DFT results

formula, symmetry, case, theory, remark, result, measured
Pb2GeSiO8, C2/m, -, DFT-PBEsol, -, minimum optical phonon frequency ω_min at the Γ point (imaginary modes negative) 66.07 cm-1, -
LiTiRhPb, F-43m, uniaxial strain ε = +0.5% along [001], DFT-PBEsol, -, strain energy 0.103 meV atom⁻¹; σ_uniaxial (tensile > 0) 0.418 GPa, -
Cs2MoF5, P4/mmm, +1.5% biaxial strain parallel to (001), DFT-PBEsol, not the ground state, V/N 23.0 Å^3/atom, -
LaIrH6, R-3m, -, HISS, -, calculated minimum direct band gap 4.640 eV, -
In3SbSe2, I4/mmm, uniaxial strain ε = +2.4% along [110], DFT (LDA), -, mean density of states in a window of roughly ±0.2 eV centred on EF 0.333 states/eV per atom; strain energy 4.178 meV atom⁻¹; σ_uniaxial (tensile > 0) 2.183 GPa, -
GaAl2BP4, P3m1, -, DFT-HSE06, -, minimum optical phonon frequency ω_min at the Γ point (imaginary modes negative) 78.97 cm-1, -
CoPd3Ni8, C2/m, -, PET-OMat-S (machine-learned potential), -, Hill shear modulus 78.90 GPa; Young's modulus (Voigt–Reuss–Hill average) 206.9 GPa; highest zone-center phonon frequency of the computed cell 283.4 cm-1; alloy formation enthalpy from the I4/mmm parent compounds CoNi2 and PdNi2 22.29 meV atom⁻¹; Poisson's ratio (Voigt–Reuss–Hill average) 0.311; longitudinal acoustic velocity (polycrystalline average) 5.431 km s⁻¹, -
Y3SbSe2, Immm, on the lattice of Y3SbTe2, HSEsol, -, calculated E_gap 0.00 eV, -
scheelite-type LuVO4, I41/a, +4.5% shear strain between [100] and [001], PBEsol+U, -, calculated minimum direct band gap 2.969 eV, unstrained LuVO4 (I41/amd): band gap 3.8 eV (single crystal)
Mg5S3SeTe, Imm2, -, r²SCAN0, -, calculated E_gap 3.52 eV, -
Ti2SiSn, I-4m2, -, DFT-r2SCAN, -, ρ 5.967 g/cm^3; mean nearest-neighbor separation 2.755 Å; cell parameter a 3.896 Å; cell length c 8.892 Å; average distance from the Si site to its 12 nearest neighbors 2.889 Å, -
Al4P3Sb, I-42m, -, DFT-r2SCAN, -, minimum optical phonon frequency ω_min at the Γ point (imaginary modes negative) 116.3 cm-1; average lattice thermal conductivity at 300 K 31.67 W m⁻¹ K⁻¹; κ_lat ⊥ c at 300 K 33.06 W m⁻¹ K⁻¹; lattice thermal conductivity in the c direction at 300 K 28.88 W m⁻¹ K⁻¹; average lattice thermal conductivity of the isotopically pure crystal at 300 K 32.18 W m⁻¹ K⁻¹, -
RuRhAu2, I-4m2, -, DFT-PBEsol, -, enthalpy of formation 0.32 eV/atom, -
zinc blende MgTe, -, -, DFT (LDA), -, V/N 33.0 Å^3/atom, MgTe (P63mc): volume 32.42 Å³/atom (diffraction)
HfCu4ZnAl2, P4/mmm, -, DFT-HSE06, -, calculated E_gap 0.00 eV, -
ordered Ba0.5Sr0.5C2, P-1, -, DFT-r2SCAN, -, static εr 9.4, -
MnPtO3, R-3, -, DFT-HSE06, -, calculated E_gap 2.72 eV, -
KAgN2S6, R3m, -, r²SCAN+SOC, -, enthalpy of formation 0.29 eV/atom, -
CuPt4Al5, P4/m, -, DFT-HSE06, -, calculated E_gap 0.00 eV, -
PbCr2O6, P-31m, -, PBEsol+U+SOC, -, net magnetization 0.25 Bohr magnetons per atom, -
TiBC, P63/mmc, -, DFT (LDA), -, enthalpy of formation -0.63 eV/atom, -
SrZnSi, P63/mmc, -, DFT-PBEsol, without LO-TO splitting, highest Γ-point phonon frequency 293 cm-1, -
VRh3Ga2, P4/mmm, -, HSEsol, -, calculated E_gap 0.00 eV, -
HfTi2Al4, I4/mmm, -, DFT (LDA), -, calculated E_gap 0.00 eV, -
SrHgSn, P63mc, "uniaxial ε_[0001] = +2%, ε⊥ = 0", DFT-HSE06, without LO-TO splitting, highest Γ-point phonon frequency 133 cm-1, -
In2GaAlP4, Cm, -3.6% biaxial strain parallel to (100), DFT-PBEsol, -, strain energy 30.69 meV atom⁻¹; average in-plane stress (tensile positive) -6.269 GPa, -
Ta4Mn, P-1, -, PET-OMat-S (machine-learned potential), -, V/N 16.8 Å^3/atom, -
MgCd3S4, P3m1, "+3% uniaxial strain along [0001], other dimensions held", DFT-PBEsol, -, strain energy 6.147 meV atom⁻¹; σ_uniaxial (tensile > 0) 2.699 GPa, -
Ta2CrFe, Fm-3m, +1% biaxial strain in the (001) plane, PBEsol+DMFT, -, max. long-lived d moment (PM state) 0.261 μB; largest equal-time local magnetic moment of any d shell 1.777 μB; quasiparticle mass enhancement 1/Z 1.305, -
L12 LaSn3, Pm-3m, -, WC, -, V/N 26.6 Å^3/atom, volume 27.17 Å³/atom (diffraction)
AlGaSb2O8, P2, -1% biaxial strain parallel to (001), DD-r²SCANH, -, calculated E_gap 5.02 eV, -
V2Cu3Pd3, C222, -, HSE03, not the ground state, mean density of states in a window of roughly ±0.4 eV centred on EF 0.346 states/eV per atom; spin polarization around the Fermi energy 26.13 %; largest local spin magnetic moment μ_spin 2.420 μB, -